- NiAs-type TiAs (space group P63/mmc), at 4 GPa: optB88-vdW DOS near E<sub>F</sub> (about ±0.2 eV) 0.822 states/eV per atom, mean Fermi speed 2.908 10⁵ m/s
- Zr6ZnAg (space group Pm-3): HSE06 ΔH<sub>f</sub> -0.03 eV per atom
- rock-salt GaN (space group Fm-3m): GFN1-xTB (tight binding) energy relative to wurtzite 381.6 meV per atom
- CaIrO3-type magnesium metagermanate, +0.5% biaxial strain in the (100) plane: PBEsol (remark: without LO-TO splitting) highest Γ-point phonon frequency 713 cm⁻¹; vs experimental value: unstrained MgGeO3 (R-3): highest zone-centre phonon = 719 cm⁻¹ (powder, 293 K, Raman spectroscopy)
- Cu<sub>2</sub>SiS<sub>2</sub>Te (space group Imm2): PBEsol m<sub>e</sub>* 0.27 m₀
- GaAl<sub>2</sub>Sb<sub>3</sub> (space group C222<sub>1</sub>): LDA calculated band gap 0.70 eV
- InAl3Ga3P4Sb3 (space group Cm), +1.5% biaxial strain in the (001) plane: r²SCAN energy relative to the unstrained structure 4.296 meV per atom, half-trace of the in-plane stress tensor (compression negative) 1.842 GPa
- FePtRhGe (space group F-43m): HISS DOS near E<sub>F</sub> (about ±0.2 eV) 0.651 states/eV per atom, spin polarization near the Fermi level -50.90 %, highest spin magnetic moment among all atomic sites 3.618 μ_B